Simulation summary

GGA-PBEsol gives CdMg2N2 [P-3m1] (remark: without LO-TO splitting) a highest zone-center phonon of 496 cm⁻¹.
GGA-PBEsol gives TaMo2CN2 [P3m1] a volume of 10.3 Å³ per atom.
GW (G0W0@PBE) gives KI (potassium iodide) [Fm-3m] (pressurized to 2 GPa) a theoretical band gap of 6.29 eV. As measured, KI (B1 (NaCl-type), Fm-3m) at ambient pressure has a band gap of 6.2 eV.
r²SCAN gives ordered Sn0.25Si0.75 [Fmm2] (+1% (001) biaxial strain, out-of-plane dimension fixed) an energy relative to the unstrained cell of 2.548 meV/atom and a mean in-plane stress, positive in tension of 1.626 GPa.
PBEsol+D3(BJ) predicts that InAl2As3 [P3m1] has a hole mass (harmonic mean over directions) of 0.157 m_e.
GGA-PBEsol gives rock-salt titanium nitride [Fm-3m] (+1% strain applied along the [111] axis) a resistivity from phonons at 300 K (in the basal plane) of 14.44 μΩ cm, a resistivity from phonons at 300 K (along c) of 14.88 μΩ cm, an electron-phonon coupling constant λ of 0.680 and an electrons' mean free path at 300 K of 4.243 nm. Measurements on unstrained TiN (Fm-3m) find a resistivity of 25 μΩ cm (bulk). Measurements on unstrained TiN (fcc, Fm-3m) find a resistivity of 21.7 μΩ cm (293 K).
GGA-PBEsol gives c-boron phosphide a lattice constant a of 4.521 Å, a density of 3.003 g/cm³, a mean distance to the nearest neighbour of 1.958 Å and a mean distance from P to its 4 nearest neighbours of 1.958 Å. Experiment gives BP (F-43m) a = 4.538 Å (zinc blende, single crystal, 100 K, single-crystal XRD) and a density of 2.9 g/cm³ (cubic, 298 K).
GGA-PBE gives TiNbAlC [P-6m2] a volume of 14.2 Å³ per atom.